DFT results

Crystal, Symmetry, System, experimental value, Functional, Remark, Result
Ta3WCu4Al4, Cm, -, -, DFT-HSE06, -, mean density of states in a window of roughly ±0.4 eV centred on E_F 0.278 states/eV per atom; shear modulus (VRH average) 114.3 GPa; VRH-averaged elastic modulus E 284.4 GPa; Poisson's ratio (Voigt–Reuss–Hill average) 0.244
Mn3Ge, P63/mmc, -, "a = 5.347 Å (D0_19, composition Mn3.4Ge)", DFT-PBEsol, -, lattice parameter along the a axis 5.085 angstrom; c 4.105 angstrom
AlGe₄Pb₂SnTi₈, "C2/m, monoclinic", -, -, DFT-HSE06, -, average volume per atom 19 Å3/atom
Cd₂S₃SeZn₂, "Cm, monoclinic", -, -, r2SCAN+D4, doubtful: it includes the strain energy of another functional's geometry, enthalpy of formation -0.9 eV/atom
Ti3In, I4/mmm, -, -, DFT-PBEsol, -, enthalpy of formation -0.2 eV/atom
(010) AsSc₄Te₄ surface, "C2/m, monoclinic", thickness t = 4.0 Å, -, DFT-HSE06, -, calculated band-gap energy 0.0 eV
tetragonal perovskite lead titanate, -, "Ti-site P (P_Ti), 1/8 substitution", -, r2SCAN+rVV10, doubtful: it relaxed to a cell whose proportions differ from the given one's by over 8%, net spin magnetisation per cell 1 μ_B; highest spin moment of any atom 0.148 μ_B
Mg₁₂Nd, "C2/m, monoclinic", -, -, DFT-r2SCAN, -, mean density of states in a window of roughly ±0.4 eV centred on E_F 0.493 states/eV per atom; spin polarisation near the Fermi level 20.17 %; highest spin moment of any atom 3.157 μ_B
AgCuS₄Sb, "Imma, orthorhombic", "neutral antisite Cu on the Sb sublattice (Cu_Sb), 28 atoms per supercell", -, DFT-r2SCAN, -, mean density of states in a window of roughly ±0.4 eV centred on E_F 0.462 states/eV per atom
(100) Ga₄LaSc₂ surface, "Immm, orthorhombic", thickness t = 8.1 Å, -, SG4, doubtful: it includes the strain energy of another functional's geometry, surface energy γ 1.4 J m⁻²
SSeW, "P6̄m2, hexagonal", -, -, rev-vdW-DF2, -, hole eff. mass (directional harmonic avg.) 0.770 m₀
GeO₁₂SnW₂Zn₂, "P3̄, trigonal", -, -, evGW0@r2SCAN, -, calculated band-gap energy 4.1 eV
CuV2F12, P-1, "sheet, 2 layers", -, r2SCAN+D3(BJ)-ATM, -, highest spin moment of any atom 0.796 μ_B
Ba2CdReO6, Fm-3m, "Lu substituting for Ba, 1 in 8", -, DFT-HSE06, -, net spin magnetisation per cell 5 μ_B; highest spin moment of any atom 0.998 μ_B
(110) AgAuMg₂ surface, "Fm3̄m, cubic", thickness t = 11.5 Å, -, WC, -, mean density of states in a window of roughly ±0.2 eV centred on E_F 0.366 states/eV per atom
AsCoNb, "Pnma, orthorhombic", "neutral Nb-site vacancy (V_Nb), 24-atom host supercell, chemical potentials taken from the elemental phases", -, DFT-r2SCAN, -, defect formation enthalpy ΔH_f 0.7 eV
Al₃AsInP₃, "P1, triclinic", "Al-site Ge (Ge_Al) (site 2 of 3), 1/12 substitution", -, r2SCAN+D3(BJ)-ATM, -, calculated largest E_g near the Fermi energy 1.668 eV; calculated occupied-unoccupied gap 0.000 eV
RhV, "Cmmm, orthorhombic", -, RhV (P4/mmm): volume 13.58 Å³/atom (diffraction), PET-OMat-S (machine-learned potential), -, average volume per atom 14 Å3/atom
germanium monosulfide (GeS), -, "neutral Ge-site vacancy (V_Ge) in a sheet, 32 atoms per supercell", -, DFT-HSE06, -, calculated largest E_g near the Fermi energy 2.250 eV; net spin magnetisation per cell 2 μ_B; highest spin moment of any atom 0.251 μ_B
In₃Yb, -, "(111) film, ~8 Å thick, outermost In replaced by Pb", -, DFT-r2SCAN, doubtful, work function φ 3.7 eV
GeO₈Ti₃, "Cmmm, orthorhombic", "neutral Ti-site vacancy (V_Ti) (site 2 of 2), 24 atoms per supercell", -, DFT-r2SCAN, -, calculated largest E_g near the Fermi energy 1.772 eV; calculated occupied-unoccupied gap 0.000 eV
(100) Ag₂SrTe₂ surface, "I4/mmm, tetragonal", thickness t = 6.3 Å, -, DFT-r2SCAN, -, work function φ 3.8 eV
(0001) Ir₂Sc₄Si surface, "R3̄m, rhombohedral", thickness t = 14.6 Å, -, vdW-DF-cx, -, work function φ 1.9 eV
At₂Pb, "P6₃mc, hexagonal", "sheet, 2 monolayers", -, r2SCAN+rVV10, -, hole eff. mass (directional harmonic avg.) 1.166 m₀
CdS₂TeZn₂, "P3m1, trigonal", -, -, DFT-r2SCAN, -, average volume per atom 24 Å3/atom
BiIn₁₀Sn₄, "I4/m, tetragonal", "In-site Si (Si_In) (8-fold site), 1/20 substitution", -, DFT-HSE06, -, mean density of states in a window of roughly ±0.4 eV centred on E_F 0.403 states/eV per atom
BiHInRb, "P3m1, trigonal", -, -, DFT-PBEsol, -, average volume per atom 30 Å3/atom
Al₇As₄P₃, "R3m, rhombohedral", "neutral As-site vacancy (V_As) (site 4 of 4), 42-atom host supercell, chemical potentials taken from the elemental phases", -, LAK, doubtful: it includes the strain energy of another functional's geometry, defect formation enthalpy ΔH_f 4.5 eV
SrAl, -, "(10-10) film, about 12 Å thick, with Ga for the outermost Al", -, HISS+SOC, -, mean density of states in a window of roughly ±0.2 eV centred on E_F 0.580 states/eV per atom
(100) O₄PtSn surface, "Cmmm, orthorhombic", thickness t = 13.1 Å, -, DFT-HSE06, -, ionization potential 8.1 eV
Ge₂PTi₃Zr₃, "P6̄2m, hexagonal", -, -, optB86b-vdW, doubtful: it includes the strain energy of another functional's geometry, enthalpy of formation -1.0 eV/atom
AlFe₉Ga₂, "P3̄m1, trigonal", -, -, DFT (LDA), doubtful: it includes the strain energy of another functional's geometry, mixing energy relative to Fe₃Ga and Fe₃Al in the Pm3̄m structure 1.074 meV atom⁻¹